{"compound": "Co25Ru4", "space_group": "I-43m", "system": "pH: 0", "method": "a Pourbaix diagram (r²SCAN, with tabulated energies of ions and oxides)", "driving force to decompose in water at pH 0 and 0.3 V [eV per atom]": 1.35, "share of its atoms other than O and H that dissolve or leave as gas at pH 0 and 0.3 V [%]": 86, "volume of the solids with oxygen that it turns into at pH 0 and 0.3 V, over its own": 0.0}
{"compound": "YZrRu2", "space_group": "P4/mmm", "system": "pH: 0", "method": "a Pourbaix diagram (r²SCAN, with tabulated energies of ions and oxides)", "driving force to decompose in water at pH 0 and 0.3 V [eV per atom]": 3.32, "share of its atoms other than O and H that dissolve or leave as gas at pH 0 and 0.3 V [%]": 25, "volume of the solids with oxygen that it turns into at pH 0 and 0.3 V, over its own": 0.5}